Simulation summary

Q: What does r2SCAN give for hexagonal CsNiF3 (P63/mmc) (spins ferromagnetic)?
A: The maximum local spin moment is 1.732 Bohr magnetons.
As measured, CsNiF3 (P63/mmc) has an ordered moment of 2.26 μB (for Ni, neutron diffraction).

Task: estimate the DD-RSH-CAM result for C4H12Br4FeAs (F-43m).
Answer: maximum local spin moment 4.311 Bohr magnetons

Q: What does HSE06 give for Gd3TiO (P-4m2) (same cell size and shape as Gd3ZrO) (remark: doubtful)?
A: The maximum local spin moment is 6.993 Bohr magnetons.

Q: What does HSE06 give for Cr4ZrSe8 (P-3m1) (+2.25% biaxial strain in the (0001) plane)?
A: The maximum local spin moment is 3.101 Bohr magnetons.

Q: What does PBEsol give for RhCoPtAl (Pmmm) (↑↑↓)?
A: The maximum local spin moment is 1.309 Bohr magnetons, the energy referenced to the solution from a parallel initial spin alignment is -14.91 meV per Co atom, the average DOS within approximately ±0.4 eV of the Fermi level is 1.219 states/eV per atom and the near-EF spin polarization is -13.56 %.

Q: What does OFR2 give for RbCrS2O8 (P-3) (same cell size and shape as KCrS2O8)?
A: The maximum local spin moment is 2.783 Bohr magnetons.

Q: What does LDA (VWN) give for VZrS2Se2 (P-3m1) (at 1 GPa)?
A: The maximum local spin moment is 0.865 Bohr magnetons.

Q: What does HSE06 give for K2MnGeF6 (R-3) (spins 120° spiral)?
A: The maximum local spin moment is 4.624 Bohr magnetons.

Task: estimate the HSE06 result for Y3CoGaS7 (P6_3) (↑↓↑↓ spin stacking of (0001) planes).
Answer: maximum local spin moment 1.874 Bohr magnetons

Task: estimate the HSE06 result for Cu2GaFeO4 (P-6m2).
Answer: maximum local spin moment 4.172 Bohr magnetons

Q: What does MS2 give for CoCl2 (P-3m1)?
A: The maximum local spin moment is 2.544 Bohr magnetons.
As measured, CoCl2 (R-3m) has an ordered moment of 3.15 μB (for Co, 4.2 K).

Q: What does HSE06 give for Li3NpS4 (C2/c)?
A: The maximum local spin moment is 2.413 Bohr magnetons.

Q: What does HSE06 give for Cr3MnSe8 (R-3m) (-4.5% biaxial strain in the (0001) plane, other dimensions held)?
A: The maximum local spin moment is 3.505 Bohr magnetons.

Q: What does LDA (VWN) give for NdSBr (P4/nmm)?
A: The maximum local spin moment is 3.124 Bohr magnetons.

Q: What does TM give for Cd4MnSe4Te (I-4)?
A: The maximum local spin moment is 4.332 Bohr magnetons.

Q: What does HSE06 give for NaDyO2 (R-3m)?
A: The maximum local spin moment is 4.879 Bohr magnetons.

Task: estimate the PBEsol result for CoNi3Al2 (Pmmm) (↑↑↓).
Answer: maximum local spin moment 1.503 Bohr magnetons, energy referenced to the solution from a parallel initial spin alignment -4.240 meV per Co atom, average DOS within approximately ±0.4 eV of the Fermi level 0.825 states/eV per atom and near-EF spin polarization -14.74 %

Q: What does r2SCAN give for Y2CoCrO6 (R-3)?
A: The maximum local spin moment is 2.332 Bohr magnetons.

Q: What does SCAN0 give for CuFeBr2I2 (P1) (biaxially strained by -1% in the (010) plane)?
A: The maximum local spin moment is 3.976 Bohr magnetons.

Task: estimate the LAK result for Mg4MnCd3S4Te4 (Cm) (uniaxially strained by +1.5% along [010]).
Answer: maximum local spin moment 4.427 Bohr magnetons

Task: estimate the TPSS result for Cd2Mn2SSe3 (P1) (uniaxially strained by -1.2% along [001]).
Answer: maximum local spin moment 4.300 Bohr magnetons

Task: estimate the r²SCAN+rVV10 result for Na2MnF6 (P-31m) (spins alternating (10-10) planes).
Answer: maximum local spin moment 2.571 Bohr magnetons and E − EFM (FM-initialized reference) -0.15 meV per Mn atom

Q: What does rVV10 give for C4H16Cl4FeN2 (P21/c)?
A: The maximum local spin moment is 3.364 Bohr magnetons.

Q: What does SCAN+rVV10 give for Li14Mn2O9 (P-3) (+3% biaxial strain in (0001), no Poisson relaxation)?
A: The maximum local spin moment is 4.319 Bohr magnetons.